Calculated properties

Crystal	Space group	Case	experiment	Method	Result
VPd₂Cu	P4/mmm	-	-	MS1	density of states within about 0.2 eV of the Fermi energy 0.794 states/eV per atom; average band velocity magnitude at EF 3.598 10⁵ m/s
NbCo2Pt	Fm-3m	-	-	LAK	density of states within about 0.2 eV of the Fermi energy 0.677 states/eV per atom; average band velocity magnitude at EF 3.948 10⁵ m/s; spin polarization near the Fermi level -2.69 %; maximum local spin moment 2.041 μ_B
ScCoSi	P4/nmm	-	-	GGA-PBEsol	density of states within about 0.2 eV of the Fermi energy 0.664 states/eV per atom; Voigt–Reuss–Hill shear modulus 74.91 GPa; polycrystalline Young's modulus (Hill) 188.6 GPa; elastic stiffness c11 226.6 GPa; elastic stiffness c12 89.54 GPa; elastic stiffness c13 90.46 GPa
ZrVC	Cmmm	-	-	r²SCAN	density of states within about 0.2 eV of the Fermi energy 0.622 states/eV per atom; directionally averaged bare plasma frequency 3.460 eV; product of resistivity and electron mean free path, averaged over directions 13.65 10⁻¹⁶ Ω m²
ZrV3C4	Pmmm	-	-	OFR2	density of states within about 0.2 eV of the Fermi energy 0.510 states/eV per atom
Hf₂MnRh	P4/mmm	uniaxially strained by -0.8% along [110]	-	GGA-PBEsol	density of states within about 0.2 eV of the Fermi energy 0.297 states/eV per atom; average band velocity magnitude at EF 3.841 10⁵ m/s; E(ε) − E(0) 0.628 meV/atom; uniaxial tensile stress (negative in compression) -1.589 GPa
Ba₄C₃F	Pm3̄m	-	-	r²SCAN	density of states within about 0.2 eV of the Fermi energy 1.421 states/eV per atom
Mg₃Cu₂ZnSi₂	P3m1	in the unit cell of Mg₃Ir₂ZnSi₂	-	rVV10	density of states within about 0.2 eV of the Fermi energy 0.321 states/eV per atom
AlB2-type CrB₂	-	+1.5% equibiaxial strain in (112̄0)	unstrained CrB2 (hexagonal C32 (AlB2-type), P6/mmm): ordered moment 0.5 μB (single crystal, for Cr, neutron scattering)	r2SCAN+SOC	density of states within about 0.2 eV of the Fermi energy 0.383 states/eV per atom; maximum local spin moment 2.235 μ_B; maximum on-site orbital magnetic moment (absolute value) 0.011 μ_B
ZnInGaGeN₄	Pm	-	-	optB88-vdW	density of states within about 0.2 eV of the Fermi energy 0.024 states/eV per atom
Ca₆InGaO₂	Fm3̄m	under 4 GPa	-	GGA-PBEsol	density of states within about 0.2 eV of the Fermi energy 0.750 states/eV per atom
AgTi₅	P6̄m2	-	-	GGA-PBEsol	density of states within about 0.2 eV of the Fermi energy 1.078 states/eV per atom; elastic stiffness c11 130.1 GPa; elastic stiffness c12 134.1 GPa; elastic stiffness c13 79.82 GPa; elastic stiffness c33 206.6 GPa; elastic stiffness c44 39.15 GPa
RhAg₅	P4/mmm	-	-	TM	density of states within about 0.2 eV of the Fermi energy 0.630 states/eV per atom; spin polarization near the Fermi level -36.78 %; maximum local spin moment 0.655 μ_B
LaNiP	I41md	-	-	OFR2	density of states within about 0.2 eV of the Fermi energy 0.476 states/eV per atom
CaPdAg	Imma	in the unit cell of CaPdCu	-	r²SCAN	density of states within about 0.2 eV of the Fermi energy 0.275 states/eV per atom; directionally averaged bare plasma frequency 4.653 eV; product of resistivity and electron mean free path, averaged over directions 17.86 10⁻¹⁶ Ω m²
VO₂At	Cmcm	in the unit cell of TaO₂At	-	GGA-PBEsol	density of states within about 0.2 eV of the Fermi energy 0.457 states/eV per atom
BeZnGe₂Bi₄	I4̄	-	-	GGA-PBEsol	density of states within about 0.2 eV of the Fermi energy 0.107 states/eV per atom
TaNi₂Al	Fm3̄m	+1% equibiaxial strain in (001)	-	r2SCAN+rVV10	density of states within about 0.2 eV of the Fermi energy 0.547 states/eV per atom; average band velocity magnitude at EF 3.790 10⁵ m/s; E(ε) − E(0) 1.356 meV/atom; mean in-plane stress (negative in compression) 1.792 GPa
NiCu2Al3	P-3m1	-	-	GGA-PBEsol	density of states within about 0.2 eV of the Fermi energy 0.202 states/eV per atom; Voigt–Reuss–Hill shear modulus 62.63 GPa; polycrystalline Young's modulus (Hill) 164.7 GPa; elastic stiffness c11 266.1 GPa; elastic stiffness c12 101.7 GPa; elastic stiffness c13 73.67 GPa
BaNiS₃	P6₃/mmc	-	-	GGA-PBEsol	density of states within about 0.2 eV of the Fermi energy 0.334 states/eV per atom
α-Sn	-	-	-	WC	density of states within about 0.2 eV of the Fermi energy 0.080 states/eV per atom
ThCr2Si2-type LaNi₂As₂	-	-1.5% equibiaxial strain in (001)	-	r2SCAN-L	density of states within about 0.2 eV of the Fermi energy 0.602 states/eV per atom
LaRu₂Si₂B	P4/mmm	-	-	SCAN	density of states within about 0.2 eV of the Fermi energy 0.378 states/eV per atom
Ag2In	R3m	-	-	LDA	density of states within about 0.2 eV of the Fermi energy 0.306 states/eV per atom